{"compound": "Co4N", "space_group": "Pm-3m", "method": "GGA-PBEsol", "lattice parameter a [Å]": 3.683, "volumetric mass density [g/cm^3]": 8.304, "average distance from each atom to its closest neighbor [Å]": 1.994, "min. Co–1NN distance [Å]": 1.841, "d_max from Co to its first coordination shell [Å]": 2.604, "experimental value": "a = 3.738 Å"}
{"compound": "Fe7Ni", "space_group": "Cmmm", "system": "ε_biax = +1.2% in the (001) plane", "method": "GGA-PBEsol", "magnetization M [μ_B/atom]": 2.01}